Computed values

Compound, Symmetry, System, expt., Theory, Remark, Result
cubic HfSrO3, Pm-3m, -, -, WC, without LO-TO splitting, highest phonon wavenumber at q = 0 (without LO–TO splitting) 604 cm-1
trigonal ordered Mg0.5Zn0.5O, P3m1, ordered P3m1 structure with 25% unlike-atom pairs, -, PBE, -, enthalpy of formation -2.05 eV atom⁻¹
trigonal ordered MoS1.5Se0.5, P-3m1, biaxially strained by +2% in the (0001) plane, -, PBE+D3(BJ), doubtful, electron effective mass 0.80 mₑ
trigonal Sn2CuAu, P-3m1, biaxially strained by +2% in the (0001) plane, -, MACE-MPA-0 (machine-learned potential), -, cell volume per atom 22.1 Å³ per atom
trigonal Al6Cu2AgCo, P3m1, [0001] axis strained uniaxially by -0.8%, -, PBEsol, -, electronic density of states near the Fermi level (within about 0.2 eV) 0.200 states/eV per atom; longitudinal stress in uniaxial tension (+) or compression (−) -2.074 GPa
ordered In0.5Ga0.5S, -, 2D slab, -, LDA, -, average in-plane Young's modulus Y2D 70.73 N/m
orthorhombic ordered Cd0.75Hg0.25S0.25Te0.75, Pmm2, fixed Zn3HgSTe3 cell, -, PBEsol, -, mean NN distance 2.538 Å; mean distance d_avg of the 4 nearest atoms from the Cd site 2.620 Å
orthorhombic InNi2Sb, Immm, -, -, PBE, -, cell parameter a 4.427 Å; lattice constant b 4.696 Å; cell parameter along the c axis 6.352 Å; ρ 8.903 g cm⁻³; mean NN distance 2.716 Å
Be2Ir4GaAl, R-3m, -, -, PET-OMat-S (machine-learned potential), -, G_VRH 111.2 GPa; E_VRH 288.3 GPa; C11 379.7 GPa; C12 160.2 GPa; C13 169.9 GPa; C33 363.7 GPa
tetragonal MnLiAs, P4/nmm, -, "MnLiAs (tetragonal, antiferromagnetic, P4/nmm): ordered moment = 3.72 μB (for Mn, 1.6 K, neutron powder diffraction)", PBE, -, electronic density of states near the Fermi level (within about 0.2 eV) 0.460 states/eV per atom; spin polarization near EF 6.78 %; highest spin moment of any atom 1.730 μ_B
orthorhombic HgPNI2, Amm2, external pressure of 2 GPa, -, rev-vdW-DF2, -, cell volume per atom 27.6 Å³ per atom
tetragonal HfGe3, I4/mmm, -, -, r2SCAN, -, electronic density of states near the Fermi level (within about 0.2 eV) 0.435 states/eV per atom
bcc Pd, -, -, Pd (Fm-3m): volume = 14.71 Å³/atom (diffraction), PBEsol, -, cell volume per atom 14.7 Å³ per atom
orthorhombic AlNaTe2, Amm2, -, -, r2SCAN+D3(BJ)-ATM, -, calculated E_gap 0.00 eV
cubic MnK6Cl8, Fm-3m, -, -, PET-OMat-S (machine-learned potential), -, enthalpy of formation -1.95 eV atom⁻¹
monoclinic SbPO5, Cc, -, -, PBE, -, ρ 3.153 g cm⁻³; mean NN distance 1.670 Å; cell parameter a 6.364 Å; lattice constant b 18.57 Å; cell parameter along the c axis 4.847 Å; conventional unit cell angle β 121.2 °
tetragonal NiCo5Fe4, P4/mmm, [100] axis strained uniaxially by +1.5%, -, r2SCAN, -, net magnetic moment μ 2.12 μB per atom
rhombohedral ordered Sn0.75Si0.25O2, R-3, [11-20] axis strained uniaxially by +1%, -, vdW-DF-cx, -, cell volume per atom 10.5 Å³ per atom
rhombohedral Al2Mg3O6, R3m, biaxially strained by +0.8% in the (0001) plane, -, PBEsol, -, cell volume per atom 10.6 Å³ per atom
K2WCl6, Fm-3m, -0.5% biaxial strain in the (001) plane, -, SevenNet-0 (machine-learned potential), -, cell volume per atom 28.2 Å³ per atom
tetragonal YH2F, P4/mmm, -, -, vdW-DF-C09, -, enthalpy of formation -1.65 eV atom⁻¹
W2Mo2S7Se, P3m1, -, -, HSE06@PBE, -, calculated E_gap 1.28 eV
BiSb3S6, -, 2D slab, -, PW91, -, calculated E_gap 0.90 eV
orthorhombic CuNi, Fdd2, -, -, RPBE, -, cell volume per atom 11.8 Å³ per atom